First-principles data

compound; symmetry; system; theory; E_vac − E_F [eV]; experimental value
ZrTi4N5; Immm; (001) surface, 7.6 Å film; DFT-PBEsol; 3.05; -
ε-FeSi-type NiSi(0 0 1); -; 6.8 Å film; DFT (LDA); 4.75; NiSi (Pnma): work function 4.7 eV
pyrite-type IrO2(1 1 0); -; 8.6 Å film; DFT (r2SCAN); 5.27; -
InTl(1 1 0); Imma, #74; 11.3 Å film; PW91; 3.46; -
Nb2C(10-10); P-3m1, #164; 5.4 Å film; DFT-PBEsol; 3.46; -
PdPtSi2(0 1 0); Pmc21, #26; 12.0 Å film; WC; 4.84; -
L10 AuCu; P4/mmm; (110) surface, 12.3 Å film; DFT-PBE; 4.87; -
TaInS2; P-6m2; (11-20) surface, 10.0 Å film; DFT-PBE; 4.13; -
millerite (NiS); R3m, #160; (11-20) surface, 9.4 Å film; DFT-PBE; 5.15; -
orthorhombic PdGe(0 1 0); -; 5.4 Å film; DFT-PBEsol; 4.51; -
C54-TiSi2(0 0 1); -; 12.8 Å film; PW91; 3.69; TiSi2 (Fddd): work function 3.95 eV
TiRuO4; -; (010) film, about 13 Å thick ({110} on the underlying tetragonal axes), with S for the outermost O; WC; 5.04; -
Ni3CoSi4; -; slab cut parallel to the (100) plane, about 8 Å thick (on the ordered crystal's own axes), with Ge for the outermost Si; RPBE; 4.64; -
MnP(1 0 0); Pnma, #62; 5.1 Å film; DFT-PBEsol; 4.95; -
1T-IrTe2(11-20); -; 9.8 Å film; DFT-PBE; 4.84; IrTe2 (P-3m1): work function 5.3 eV (single crystal, (001) face, 298 K, photoemission secondary-electron edge)
δ-HfN(0 0 1); -; 4.5 Å film; PW91; 2.93; HfN (Fm-3m): work function 3.7 eV
WC-type MoP(11-20); -; 6.4 Å film; revPBE; 4.56; -
Heusler SnTiRu2(1 1 0); Fm-3m, #225; 4.4 Å film; DFT (r2SCAN); 4.44; -
CoSi2(11-20); P-3m1, #164; 5.6 Å film; DFT-PBE; 4.67; CoSi2 (Fm-3m): work function 4.55 eV (polycrystal)
GeSb(0 0 1); Fm-3m, #225; 8.6 Å film; MS2; 4.43; -
Ta3Hf(0 1 0); Cmmm, #65; 7.1 Å film; DFT-PBEsol; 4.65; -
B2 AlPd(1 1 0); Pm-3m, #221; 8.6 Å film; DFT-PBE; 4.70; -
ordered Hf0.5Zr0.5As2(1 0 0); Pmn21, #31; 3.7 Å film; DFT-PBEsol; 4.54; -
TaS2; R-3m; sheet, 3 layers; PBE+D3(BJ); 5.06; TaS2 (P63/mmc): work function 5.6 eV